DFT results

[PBEsol+SOC] PuSb in Fm3̄m, no. 225: net spin moment = 2.3 Bohr magnetons per atom [expt.: net moment = 0.335 μB/atom (by magnetisation measurements)]
[rMS-RPBEl] La2MnReIn10 in I4/mmm (remark: doubtful: it includes the strain energy of another functional's geometry): ΔHf = -0.2 eV/atom
[r2SCAN+D3(BJ)] Hf2Ti2S5Se3 in Pm, Te substituting for Se (site 1 of 3), 1 in 6: energy of substitution = 0.9 eV
[PBEsol] ScAgGa in P6̄2m, no. 189: incompressibility = 98 GPa
[PBEsol+DMFT] K2ScRuO6 in Fm-3m, Sr substituting for K, 1 in 8: largest long-lived d-shell local moment in the paramagnetic state = 0.493 Bohr magnetons, max. instantaneous d moment = 1.763 Bohr magnetons
[r²SCAN] Ti₈Al₃ in C2/m, no. 12: unit cell dimension a = 9.374 Å, lattice parameter b = 3.914 Å, lattice parameter c = 10.24 Å
[rev-vdW-DF2] Nb₂MoTe₆ in C2/m, no. 12: average volume per atom = 26 A^3/atom
[r²SCAN] ordered In₀.₅Al₀.₅BN₂ in Pmm2, no. 25, neutral vacancy on the N sublattice (next to 1 Al, 2 B and 1 In), pure-element reservoirs, 32-atom supercell: E_form = 1.2 eV